compound & space group & method & result & measured \\
\hline
Y$_2$TeO$_6$ & P4$_2$/mnm, no. 136 & HSE06 & volume 13.5 Å3/atom & Y2TeO6 (P212121): volume 13.08 Å³/atom (293 K, diffraction) \\
NaSrInO$_3$(131) surface & C2/m, no. 12 & r²SCAN & ionization potential (IP) 4.51 eV & - \\